Calculated properties

formula; symmetry; system; experimental value; functional; result
cubic Ni3Ga; Pm-3m, No. 221; -; a = 3.582 Å (ordered Cu3Au type); r2SCAN; "unit cell dimension a 3.539 Å; volumetric mass density 9.208 g/cm³; avg. NN distance r_NN 2.502 Å; average distance from Ni to its 12 nearest neighbors 2.502 Å"
trigonal ordered Cd0.5Hg0.5Te; P3m1, No. 156; -; -; r2SCAN; "unit cell dimension a 4.638 Å; lattice constant c 7.603 Å; volumetric mass density 6.661 g/cm³; avg. NN distance r_NN 2.841 Å"
trigonal Al2BAs3; P3m1, No. 156; +3% equibiaxial strain in (0001); -; r2SCAN; "unit cell dimension a 3.928 Å; lattice constant c 9.363 Å; volumetric mass density 3.843 g/cm³; avg. NN distance r_NN 2.299 Å; minimum first-shell distance around As 2.076 Å; longest As bond length in the first coordination shell 2.460 Å"
tetragonal ordered Mg0.8Cd0.2S; I-4m2, No. 119; -; -; r2SCAN; "unit cell dimension a 4.034 Å; lattice constant c 28.42 Å; volumetric mass density 2.656 g/cm³; avg. NN distance r_NN 2.457 Å"
CuSiAsS; R3m; -; -; r2SCAN; "unit cell dimension a 3.774 Å; lattice constant c 18.50 Å; volumetric mass density 4.335 g/cm³; avg. NN distance r_NN 2.219 Å"
CoNi2CuAl4; Pmmm; -; -; r2SCAN; "unit cell dimension a 2.846 Å; unit-cell parameter b 5.717 Å; lattice constant c 5.848 Å; volumetric mass density 6.070 g/cm³; avg. NN distance r_NN 2.474 Å"
monoclinic ordered AgGaS1.5Te0.5; C2, No. 5; -; -; HSE06; "unit cell dimension a 12.18 Å; unit-cell parameter b 5.832 Å; lattice constant c 6.049 Å; volumetric mass density 5.046 g/cm³; avg. NN distance r_NN 2.404 Å; cell angle beta (conventional cell) 117.6 °"
tetragonal NbPd6Sn; P4/mmm, No. 123; -; -; r2SCAN; "unit cell dimension a 3.964 Å; lattice constant c 7.976 Å; volumetric mass density 11.26 g/cm³; avg. NN distance r_NN 2.764 Å"
orthorhombic ordered Sn0.25Si0.75; Cmcm, No. 63; -0.75% equibiaxial strain in (100); -; PBEsol; "unit cell dimension a 8.211 Å; unit-cell parameter b 11.44 Å; lattice constant c 3.894 Å; volumetric mass density 3.686 g/cm³; avg. NN distance r_NN 2.419 Å; minimum first-shell distance around Si 2.365 Å"
orthorhombic RbO2Cl; Cmcm, No. 63; -; -; r2SCAN; "unit cell dimension a 6.349 Å; unit-cell parameter b 6.463 Å; lattice constant c 7.814 Å; volumetric mass density 3.168 g/cm³; avg. NN distance r_NN 1.918 Å; minimum first-shell distance around O 1.573 Å"
monoclinic Ba4ZnCuO6; C2/m, No. 12; -; -; r2SCAN; "unit cell dimension a 5.645 Å; unit-cell parameter b 13.16 Å; lattice constant c 5.644 Å; volumetric mass density 6.173 g/cm³; avg. NN distance r_NN 2.188 Å; cell angle beta (conventional cell) 96.78 °"
tetragonal Ba2IrO4; I4/mmm, No. 139; -1% uniaxial strain parallel to [110]; unstrained Ba2IrO4 (K2NiF4-type layered perovskite, tetragonal, I4/mmm): a = 4.03, c = 13.333 Å; r2SCAN; "unit cell dimension a 3.999 Å; lattice constant c 13.38 Å; volumetric mass density 8.239 g/cm³; avg. NN distance r_NN 2.213 Å; minimum first-shell distance around Ba 2.685 Å; longest Ba bond length in the first coordination shell 2.851 Å"
trigonal Si3C; P3m1, No. 156; -; -; r2SCAN; "unit cell dimension a 3.413 Å; lattice constant c 17.57 Å; volumetric mass density 2.705 g/cm³; avg. NN distance r_NN 2.027 Å; minimum first-shell distance around C 1.913 Å; longest C bond length in the first coordination shell 2.049 Å"
tetragonal Zr3MoRu2; P4/mmm, No. 123; -; -; r2SCAN; "unit cell dimension a 3.272 Å; lattice constant c 9.936 Å; volumetric mass density 8.925 g/cm³; avg. NN distance r_NN 2.837 Å"
cubic TiV2Ru; F-43m, No. 216; external pressure of 3 GPa; -; r2SCAN; "unit cell dimension a 6.018 Å; volumetric mass density 7.644 g/cm³; avg. NN distance r_NN 2.606 Å; minimum first-shell distance around V 2.606 Å; longest V bond length in the first coordination shell 2.606 Å; ΔV/V_0 -1.387 %"
orthorhombic ordered Mg0.5Cd0.5O; Pmmn, No. 59; -; -; r2SCAN; "unit cell dimension a 3.119 Å; unit-cell parameter b 4.513 Å; lattice constant c 6.426 Å; volumetric mass density 6.195 g/cm³; avg. NN distance r_NN 2.143 Å"
hexagonal Cu3Zn; P-6m2, No. 187; -; -; r2SCAN; "unit cell dimension a 2.576 Å; lattice constant c 8.325 Å; volumetric mass density 8.889 g/cm³; avg. NN distance r_NN 2.538 Å"
tetragonal Rb2TeO4; I4/mmm, No. 139; -; -; HSE06; "unit cell dimension a 3.986 Å; lattice constant c 14.28 Å; volumetric mass density 5.308 g/cm³; avg. NN distance r_NN 2.174 Å"
trigonal ordered Ga0.5Al1.5NP; P3m1, No. 156; +3% equibiaxial strain in (0001); -; r2SCAN; "unit cell dimension a 3.608 Å; lattice constant c 11.33 Å; volumetric mass density 3.129 g/cm³; avg. NN distance r_NN 2.075 Å; minimum first-shell distance around Ga 1.920 Å; longest Ga bond length in the first coordination shell 2.138 Å"
PtAg2; Cmcm; -; -; r2SCAN; "unit cell dimension a 8.514 Å; unit-cell parameter b 4.994 Å; lattice constant c 4.671 Å; volumetric mass density 13.74 g/cm³; avg. NN distance r_NN 2.775 Å"
PbSi3C3Sn; Pm; +2% biaxial strain in the (001) plane; -; r2SCAN; "unit cell dimension a 6.291 Å; unit-cell parameter b 3.287 Å; lattice constant c 6.362 Å; volumetric mass density 5.632 g/cm³; avg. NN distance r_NN 2.001 Å; minimum first-shell distance around Sn 2.259 Å"
rhombohedral ordered Sn0.4Ge0.6; R-3m, No. 166; -; -; r2SCAN; "unit cell dimension a 4.270 Å; lattice constant c 52.62 Å; volumetric mass density 5.460 g/cm³; avg. NN distance r_NN 2.553 Å"
HfNb2O7; Pa-3; -; -; r2SCAN; "unit cell dimension a 9.195 Å; volumetric mass density 4.069 g/cm³; avg. NN distance r_NN 1.856 Å; minimum first-shell distance around Hf 2.069 Å; longest Hf bond length in the first coordination shell 2.069 Å"
tetragonal NaAgTe; P4/nmm, No. 129; -; -; HSE06; "unit cell dimension a 4.551 Å; lattice constant c 7.486 Å; volumetric mass density 5.536 g/cm³; avg. NN distance r_NN 3.008 Å"